First-principles data

Task: estimate the PBEsol result for an AsB4NP2(010) slab (space group No. 8) (4.6 Å thick film).
Answer: E_surf 1.2 J/m2

Q: What does TM give for a neutral In vacancy in Rh2NiInC (space group P4/mmm) (30-atom cell)?
A: The electronic density of states near the Fermi level (within about 0.4 eV) is 0.485 states/eV per atom.

Task: estimate the r2SCAN+rVV10 result for AlSiTe (space group No. 166).
Answer: ΔEf -0.3 eV per atom

Task: estimate the LDA result for the point defect As_Te (next to 3 Mg and 1 Zn) in MgSeTe2Zn2 (space group No. 156) (substituted fraction x = 1/18).
Answer: substitution energy 1.3 eV

Q: What does SG4 give for a NbO4Ru(100) slab (space group No. 113) (7.2 Å thick film)?
A: The electronic density of states near the Fermi level (within about 0.2 eV) is 0.546 states/eV per atom.

Task: estimate the PBEsol result for the neutral point defect V_Ta in NbTa2 (space group No. 139) (27-atom host supercell, Nb-rich regime).
Answer: E_form 3.2 eV

Task: estimate the r2SCAN+D3(BJ) result for the point defect Br_S (site 5 of 5) in ordered ZrS1.25Se0.25Te0.5 (space group No. 6) (substituted fraction x = 1/15).
Answer: electronic density of states near the Fermi level (within about 0.4 eV) 0.286 states/eV per atom

Task: estimate the r2SCAN result for a S2Se2V5(001) slab (space group No. 12) (12.9 Å thick film).
Answer: E_surf 0.7 J/m2

Task: estimate the PBEsol result for S substituting for Se in Ba2SeTe (space group Pmmn) (1 in 8).
Answer: substitution energy -0.1 eV

Q: What does PBEsol give for the neutral point defect V_Ga (site 1 of 2) in ordered In0.25Ga0.5Al0.25As (space group No. 25) (relative to the pure elements, supercell of 32 atoms)?
A: The E_form is 3.2 eV.

Task: estimate the r2SCAN result for a Ca8InMg2(100) slab (space group No. 44) (8.2 Å thick film).
Answer: vacuum work function 3.0 eV

Q: What does BEEF-vdW give for Pd13Tl9 (space group No. 164)?
A: The electronic density of states near the Fermi level (within about 0.4 eV) is 0.369 states/eV per atom.

Q: What does r2SCAN give for the neutral point defect V_Sc in Ge2La2NSc2 (space group No. 139) (relative to the pure elements, supercell of 35 atoms)?
A: The E_form is 2.6 eV.

Task: estimate the r2SCAN result for the point defect Mg_Ag (site 1 of 2) in Ag2S4SiZn (space group No. 7) (substituted fraction x = 1/8).
Answer: calculated widest gap in the density of states around EF 2.217 eV and calculated occupied-unoccupied gap 0.000 eV
Measurements on undoped Ag2S4SiZn (Pc) find an optical gap of 3.28 eV (at an unstated temperature, by diffuse reflectance spectroscopy).

Q: What does HISS give for the (100) surface plane of AgSbS2 (silver antimony sulfide) (space group No. 62) (12.4 Å thick film)?
A: The calculated direct gap Eg,dir is 1.608 eV.
Experimentally, bulk AgSbS2 (miargyrite, monoclinic, Cc) has a band gap of 1.72 eV (powder, diffuse reflectance spectroscopy).

Q: What does MACE-MPA-0 (machine-learned potential) give for a VW3(110) slab (space group No. 225) (6.6 Å thick film)?
A: The E_surf is 3.2 J/m2.

Task: estimate the r2SCAN result for an AuInSc(10-10) slab (space group No. 189) (17.6 Å thick film).
Answer: E_surf 1.4 J/m2

Q: What does PET-OMat-S (machine-learned potential) give for B4MoTa3W4 (space group No. 38)?
A: The V/N is 13 Å³/atom.

Q: What does PBEsol give for Pt substituting for Cu (site 1 of 2) in Ti8MnCu3 (space group P4/mmm) (1 in 12)?
A: The electronic density of states near the Fermi level (within about 0.4 eV) is 1.004 states/eV per atom.

Task: estimate the r2SCAN result for a neutral Se-on-Sn antisite (site 2 of 2) in CdSn3Se4 (space group R-3m) (32-atom cell, from the pure elements).
Answer: E_form 1.6 eV

Task: estimate the PBEsol+DMFT result for the neutral point defect Mn_Sc in MnO8Sc2Te (space group No. 65) (24-atom supercell).
Answer: largest local d moment surviving at long times in the paramagnet 3.842 μB and maximum instantaneous local moment of a d shell 3.943 μB

Task: estimate the r2SCAN result for MgTi2Sn (space group P4/mmm).
Answer: lattice parameter along the a axis 4.149 angstrom and c-axis length 4.334 angstrom

Task: estimate the r2SCAN result for the point defect In_Al in AlCr3Nb2 (space group No. 166) (substituted fraction x = 1/4).
Answer: electronic density of states near the Fermi level (within about 0.4 eV) 0.613 states/eV per atom

Task: estimate the HSE06 result for the (100) surface of Ir3CuZn4 (space group I4/mmm) (4.2 Å film).
Answer: electronic density of states near the Fermi level (within about 0.2 eV) 0.565 states/eV per atom

Q: What does PBEsol give for an Al2AuTi3(100) slab (space group No. 65) (7.8 Å thick film)?
A: The calculated band gap is 0.0 eV.

Task: estimate the PBEsol result for a Ga2Ir3Zn(110) slab (space group No. 123) (4.3 Å thick film).
Answer: electronic density of states near the Fermi level (within about 0.2 eV) 1.167 states/eV per atom

Q: What does HSE06 give for a neutral Au-on-Zn antisite (site 4 of 7) in Au3Zn13 (space group Amm2) (32-atom cell) (remark: doubtful)?
A: The electronic density of states near the Fermi level (within about 0.4 eV) is 0.227 states/eV per atom.

Task: estimate the PBEsol+DMFT result for the (001) surface of TiVGe (space group I4/mmm) (13.8 Å film).
Answer: calculated band gap 0.0 eV

Q: What does LDA give for a H6LiNa2Rh(110) slab (space group No. 225) (10.2 Å thick film)?
A: The CBM depth below vacuum is 2.9 eV.

Q: What does r2SCAN+rVV10+SOC give for Ta3Ti2WRu6 (space group Imm2)?
A: The calculated band gap is 0.0 eV.

Task: estimate the PBEsol result for a (11-20) slab of SnYbZn (with a thickness of about 9 Å) (remark: doubtful).
Answer: electronic density of states near the Fermi level (within about 0.2 eV) 2.248 states/eV per atom

Q: What does r2SCAN+D4 give for the point defect P_O in B1 zinc(II) oxide (substituted fraction x = 1/27)?
A: The calculated widest gap in the density of states around EF is 0.728 eV and the calculated occupied-unoccupied gap is 0.000 eV.
In the lab, undoped ZnO (P63mc) shows a band gap of 3.37 eV (powder, 10 K, photoluminescence).